Simulation summary

We ran GGA-PBE on Al12P9SbAs2 (Cm, monoclinic) and found that its volume is 22.0 Å³/atom.
When CdHgSSe (P3m1, trigonal) is calculated with Stillinger-Weber (force field), the volume is 26.4 Å³/atom.
We ran r2SCAN+D3(BJ) on Ca2ZrTiO6 (I4/m) and found that its volume is 12.0 Å³/atom.
When löllingite (iron diarsenide) is calculated with r²SCAN, the volume is 15.0 Å³/atom. Experimentally, FeAs2 (Pnnm) has a volume of 15.24 Å³/atom (diffraction).
We ran PET-OMat-S (machine-learned potential) on Hf4AlGe (I422) and found that its volume is 19.8 Å³/atom.
When Al2SbAs (R3m, rhombohedral) is calculated with GGA-PBEsol, the volume is 26.1 Å³/atom.
When Cd2Zn2SSe3 (Pm, monoclinic) is calculated with MACE-MPA-0 (machine-learned potential), the volume is 25.9 Å³/atom.
We ran GGA-PBE on Ge4Si (Imm2) and found that its volume is 23.3 Å³/atom.
When caesium magnesium bromide (P63/mmc, hexagonal) is calculated with GGA-PBE, the volume is 35.0 Å³/atom.
We ran GGA-PBEsol on Mg2Zn4S3Te3 (Cm) and found that its volume is 24.7 Å³/atom.
We ran GGA-PBEsol on scandium orthoaluminate (R32, rhombohedral) and found that its volume is 10.0 Å³/atom. Measurements on ScAlO3 (Pnma) find a volume of 9.30 Å³/atom (diffraction).
We ran SevenNet-l3i5+D3(BJ) (machine-learned potential) on RbAlHf2S5O (Amm2, orthorhombic) and found that its volume is 22.6 Å³/atom.
When SnGeSi4 (Imm2, orthorhombic) is calculated with r²SCAN, the volume is 22.6 Å³/atom.
We ran revPBE on copper indium oxide (P3m1, trigonal) and found that its volume is 15.0 Å³/atom. In the lab, CuInO2 (R-3m) shows a volume of 13.60 Å³/atom (diffraction).
When SnGe4Si4C3 (Cm, monoclinic) is calculated with MACE-MPA-0 (machine-learned potential) (remark: doubtful: it relaxed to a cell whose proportions differ from the given one's by over 8%), the volume is 16.6 Å³/atom.
We ran PET-MAD-S 1.6 (machine-learned potential) on GeSi2N4 (P21/m, monoclinic) and found that its volume is 11.0 Å³/atom.